Calculated properties

formula & space group & functional & remark & result & observed \\
\hline
orthorhombic barium disilicide & - & DFT (PBEsol) & - & volume 27.7 Å³/atom & volume = 29.03 Å³/atom (diffraction) \\
KNaYScTe$_{4}$ & P2/m, No. 10 & DFT (r2SCAN) & doubtful & static dielectric constant 17.0 & - \\